At the GGA-PBEsol level, AlB2P3 in P3m1 shows an a-axis length of 3.362 Å, a unit cell dimension c of 17.38 Å, a mass density of 2.763 g/cm3, a mean nearest-neighbour distance of 2.031 Å, a shortest B–X distance (X in the first shell) of 1.967 Å and a longest B–neighbour distance in the first coordination sphere of 2.042 Å. At the r²SCAN level, Ga3Al2Bi3Sb2 in C2 (+1.6% biaxial strain in the (001) plane) shows an a-axis length of 14.24 Å, a lattice parameter b of 6.376 Å, a unit cell dimension c of 9.983 Å, a mass density of 5.979 g/cm3, a mean nearest-neighbour distance of 2.708 Å and a shortest Ga–X distance (X in the first shell) of 2.682 Å. At the HSE level, NaHf2N3 in P-3m1 (+0.5% isotropic strain within the (0001) plane) shows an a-axis length of 3.256 Å, a unit cell dimension c of 8.320 Å, a mass density of 9.175 g/cm3, a mean nearest-neighbour distance of 2.231 Å, a shortest Na–X distance (X in the first shell) of 2.590 Å and a longest Na–neighbour distance in the first coordination sphere of 2.590 Å. At the r²SCAN level, Ti4Mo3Ir in Pmmm shows an a-axis length of 3.092 Å, a lattice parameter b of 4.469 Å, a unit cell dimension c of 8.907 Å, a mass density of 9.060 g/cm3 and a mean nearest-neighbour distance of 2.700 Å. According to r²SCAN, GaAlB2N4 in R3m (+2% isotropic strain within the (0001) plane) has an a-axis length of 2.925 Å, a unit cell dimension c of 28.13 Å, a mass density of 4.168 g/cm3, a mean nearest-neighbour distance of 1.671 Å, a shortest B–X distance (X in the first shell) of 1.511 Å and a longest B–neighbour distance in the first coordination sphere of 1.518 Å. According to r2SCAN+D3(BJ), Sn4TiS4Se6 in P3m1 (+0.75% isotropic strain within the (0001) plane) has an a-axis length of 3.742 Å, a unit cell dimension c of 30.21 Å, a mass density of 5.099 g/cm3, a mean nearest-neighbour distance of 2.618 Å, a shortest Sn–X distance (X in the first shell) of 2.596 Å and a longest Sn–neighbour distance in the first coordination sphere of 2.689 Å. According to r²SCAN, CaPdH4 in Immm has an a-axis length of 3.859 Å, a lattice parameter b of 4.883 Å, a unit cell dimension c of 6.847 Å, a mass density of 3.875 g/cm3, a mean nearest-neighbour distance of 1.783 Å and a mean nearest-neighbour (NN) distance of palladium for a coordination number of 4 of 1.628 Å. According to r²SCAN, CsZn4BiAs2 in P4/mmm (-2% uniaxial strain along [001]) has an a-axis length of 4.284 Å, a unit cell dimension c of 10.93 Å, a mass density of 6.233 g/cm3, a mean nearest-neighbour distance of 2.717 Å, a shortest As–X distance (X in the first shell) of 2.518 Å and a longest As–neighbour distance in the first coordination sphere of 2.518 Å. At the r²SCAN level, ScAlCO in P6_3mc (uniaxial strain ∥ [1-100]: -1.6%) shows an a-axis length of 3.211 Å, a unit cell dimension c of 10.23 Å, a mass density of 3.600 g/cm3, a mean nearest-neighbour distance of 1.942 Å, a shortest C–X distance (X in the first shell) of 2.018 Å and a longest C–neighbour distance in the first coordination sphere of 2.035 Å. At the r²SCAN level, ordered Mg0.5Zn0.5Se in P-4m2 shows an a-axis length of 4.094 Å, a unit cell dimension c of 5.827 Å, a mass density of 4.209 g/cm3, a mean nearest-neighbour distance of 2.493 Å and a d_min(Zn–any atom) of 2.472 Å. At the r2SCAN+D3(BJ) level, NOClF4 in I4cm shows an a-axis length of 6.032 Å, a mass density of 2.405 g/cm3, a mean nearest-neighbour distance of 1.594 Å, a shortest Cl–X distance (X in the first shell) of 1.734 Å and a longest Cl–neighbour distance in the first coordination sphere of 1.900 Å. According to r2SCAN+D3(BJ), AlBiSe in P2_1/m (uniaxial strain ∥ [010]: +2.4%) has an a-axis length of 6.145 Å, a lattice parameter b of 4.076 Å, a unit cell dimension c of 7.447 Å, a mass density of 5.786 g/cm3, a mean nearest-neighbour distance of 2.535 Å and a shortest Se–X distance (X in the first shell) of 2.443 Å. At the r²SCAN level, CoAlSi in P21/m (at 3 GPa) shows an a-axis length of 4.517 Å, a lattice parameter b of 3.835 Å, a unit cell dimension c of 4.807 Å, a mass density of 4.801 g/cm3, a mean nearest-neighbour distance of 2.290 Å and a shortest Si–X distance (X in the first shell) of 2.238 Å. At the r²SCAN level, CaAg2In in Fm-3m (under 6 GPa) shows an a-axis length of 6.819 Å, a mass density of 7.763 g/cm3, a mean nearest-neighbour distance of 2.953 Å, a shortest Ag–X distance (X in the first shell) of 2.953 Å, a longest Ag–neighbour distance in the first coordination sphere of 2.953 Å and a change in cell volume of -7.662 %. At the HSE level, CsNaHgTe2 in I-4m2 shows an a-axis length of 4.820 Å, a unit cell dimension c of 15.86 Å, a mass density of 5.511 g/cm3 and a mean nearest-neighbour distance of 3.192 Å. When HgO (P3221) is measured, a = 3.577, c = 8.681 Å (diffraction) and the density is 11.14 g/cm³ (trigonal). According to r2SCAN+D3(BJ), mercury(II) oxide (HgO) in P3_221 has an a-axis length of 3.588 Å, a unit cell dimension c of 8.761 Å, a mass density of 11.05 g/cm3 and a mean nearest-neighbour distance of 2.037 Å. According to GGA-PBEsol, YGa3 in Pm-3m has an a-axis length of 4.208 Å, a mass density of 6.644 g/cm3 and a mean nearest-neighbour distance of 2.975 Å. According to r²SCAN, LaPt2Ag3 in P6/mmm has an a-axis length of 5.454 Å, a unit cell dimension c of 4.637 Å, a mass density of 11.85 g/cm3 and a mean nearest-neighbour distance of 2.822 Å. At the r²SCAN level, ordered Si0.5Ge0.5O2 in Pnc2 shows an a-axis length of 4.632 Å, a lattice parameter b of 4.193 Å, a unit cell dimension c of 5.176 Å, a mass density of 5.441 g/cm3 and a mean nearest-neighbour distance of 1.779 Å. According to r²SCAN, Fe2Co3Ge in P-3m1 (uniaxial strain ∥ [0001]: -1%) has an a-axis length of 4.036 Å, a unit cell dimension c of 4.902 Å, a mass density of 8.669 g/cm3, a mean nearest-neighbour distance of 2.438 Å, a shortest Fe–X distance (X in the first shell) of 2.432 Å and a longest Fe–neighbour distance in the first coordination sphere of 2.860 Å. In experiments on Ti2CdC (P63/mmc), a = 3.099 Å (H phase). At the r²SCAN level, Ti2CdC in P6_3/mmc shows an a-axis length of 3.087 Å, a unit cell dimension c of 14.46 Å, a mass density of 6.128 g/cm3 and a mean nearest-neighbour distance of 2.347 Å. In the lab, BaSiF6 (R-3m) shows a = 7.198, c = 7.02 Å (180 K) and a density of 4.29 g/cm³ (294 K). At the HSE level, barium fluorosilicate (BaSiF6) in R-3m shows an a-axis length of 7.238 Å, a unit cell dimension c of 7.022 Å, a mass density of 4.369 g/cm3 and a mean nearest-neighbour distance of 1.836 Å. At the r2SCAN+D3(BJ) level, HfZr3Se6Te2 in P3m1 (+1.5% biaxial strain in the (0001) plane) shows an a-axis length of 3.881 Å, a unit cell dimension c of 25.19 Å, a mass density of 5.971 g/cm3, a mean nearest-neighbour distance of 2.730 Å, a shortest Te–X distance (X in the first shell) of 2.886 Å and a longest Te–neighbour distance in the first coordination sphere of 2.912 Å. At the HSE level, LiAgS in Cmme shows an a-axis length of 6.015 Å, a lattice parameter b of 6.468 Å, a unit cell dimension c of 5.972 Å, a mass density of 4.199 g/cm3 and a mean nearest-neighbour distance of 2.421 Å.